Computed values

formula & space group & system & theory & result & experiment \\
\hline
TaN & P-62m & at 6 GPa & GGA-PBEsol & product of resistivity and electron mean free path along the c direction 36.41 10⁻¹⁶ Ω m² & - \\
TiNbN2 & #160 & - & PET-MAD-S 1.6 (machine-learned potential) & Hill-averaged shear modulus G_H 42.19 GPa; E_VRH 118.6 GPa; elastic tensor component C11 245.9 GPa; elastic tensor component C12 175.8 GPa; elastic tensor component C13 186.9 GPa; elastic tensor component C33 333.1 GPa & - \\
MoNb2CN2 & #187 & - & GGA-PBEsol & softest optical mode frequency at q = 0 (negative if unstable) 162.8 cm⁻¹; basal-plane ρ_e-ph at 300 K 22.41 μΩ cm; electron-phonon coupling constant λ 0.263; 300 K electron mean free path 7.307 nm & - \\
MoCu2Al & F-43m & - & GGA-PBEsol & net magnetization 0.3 μB per atom & - \\
Zn2CaP2 & #164 & - & r2SCAN+D3(BJ) & reciprocal of the direction-averaged inverse hole effective mass 0.243 m₀ & - \\
hcp lanthanum & #194 & at p = 4 GPa & r²SCAN & cell volume per atom 33 Å^3/atom & La (Fm-3m) at ambient pressure: volume = 37.13 Å³/atom (diffraction) \\
CuAu-ordered InGaP2 & P-4m2 & +2% biaxial strain in the (001) plane & GGA-PBEsol & electron effective mass m* 0.07 m₀ & InGaP2 (alloy, F-43m): electron mass = 0.092 m_e (film, optically detected cyclotron resonance) \\
white tin (tin) & - & at p = 2 GPa & r²SCAN & electronic DOS in a window of about ±0.2 eV centered on the Fermi energy 0.429 states/eV per atom; mean carrier speed at the Fermi energy 13.58 10⁵ m/s; direction-averaged Drude plasma frequency 9.251 eV; intraband plasma frequency ω_p (E ∥ ab) 9.483 eV; Drude plasma frequency for light polarized along c 8.769 eV; ρ × λ (directional average) 8.474 10⁻¹⁶ Ω m² & - \\